First-principles data

compound & space group & case & measured & method & theoretical band gap [eV] \\
\hline
RbBr (rubidium bromide) & P6₃/mmc & - & RbBr (rocksalt, Fm-3m): band gap 7.4 eV & HSE06 & 5.2 \\
Na₂C₂ (sodium carbide) & I4₁/amd & - & - & r2SCAN & 3.6 \\
AgCuIn₂S₄ & I-4 & - & - & HSE06 & 1.3 \\
hexagonal Rb3Sb & P63/mmc & - & Rb3Sb (cubic): band gap 1.0 eV (p-type) & HSE06 & 0.7 \\
cubic perovskite lead metagermanate & - & - & PbGeO3 (phase not stated): optical gap 3.94 eV (powder, nanostructure, flower-like microstructures of nanorods 100-300 nm wide, optical absorption edge) & HSE06 & 0.9 \\
RbCo₂F₆ & P4₂/mmc & - & - & r2SCAN+U & 1.1 \\
Na₂SrSn₄ & C2/c & - & - & PBE & 0.0 \\
Rh₂GeTe₂ & P6₃/mmc & - & - & r2SCAN+rVV10 & 0.0 \\
CsVOF₃ & P4bm & - & - & r2SCAN+rVV10 & 2.1 \\
C₂N₂Se & Cmcm & - & - & r2SCAN+D4 & 4.0 \\
K₂Li₃InTe₄ & Ibam & - & - & HSEsol & 2.4 \\
Cu3ICl2 & I-4m2 & - & - & HSE06 & 2.4 \\
Cs₃ScF₆ (cesium hexafluoroscandate) & P2₁/c & - & - & r2SCAN & 7.3 \\
Ti2Pt6Al7 & R-3 & - & - & r2SCAN & 0.0 \\
Cs₂Ag₂ZnP₂ & C2/m & - & - & DD-r2SCANH with spin-orbit coupling & 3.2 \\
AgCuBr₂ & P-42m & - & - & r2SCAN+rVV10 & 0.7 \\
Li₂CaMgF₆ & P2₁ & - & - & r2SCAN & 8.4 \\
LiTlTeCl₆ & P312 & - & - & HSE06 & 3.1 \\
AcBiFe2O6 & Cm & - & - & HSE06 & 3.4 \\
Li₂FeC & P6/mmm & - & - & r2SCAN & 0.0 \\
BPS₄ (boron thiophosphate) & I222 & - & BPS4 (alloy, Ibam): band gap 3.3 eV (UV-vis-NIR spectroscopy) & r2SCANh & 3.2 \\
RbGdTeS & Pmmn & - & - & HSE06 & 2.5 \\
tetragonal calcium titanium oxide perovskite & - & - & CaTiO3 (Pnma): band gap 3.49 eV & HSE06 & 3.8 \\
BaSi₂O₂N₂ & Cmc2₁ & - & BaSi2O2N2 (phase not stated): band gap 6.6 eV & r2SCAN+rVV10 & 3.5 \\
SrIr₂S₄ & Fd-3m & - & - & r2SCAN & 1.7 \\
MnRhPd & I4mm & - & - & r2SCAN & 0.0 \\
orthorhombic chromium diiodide & - & - & - & r2SCAN+rVV10 & 0.8 \\
Ba2PaP3 & C2/m & - & - & HSE06 & 1.2 \\
Tl₂Ca₄O₅ & P-3m1 & - & - & HSE06 & 2.5 \\
CsMnCoAs₂ & P4/mmm & - & - & r2SCAN & 0.0 \\
HfOSe & P4/nmm & start: r²SCAN & - & GW (G₀W₀@r2SCAN) & 1.9 \\
La4Cu2O4Se3 & I4/mmm & - & - & HSE06 & 2.8 \\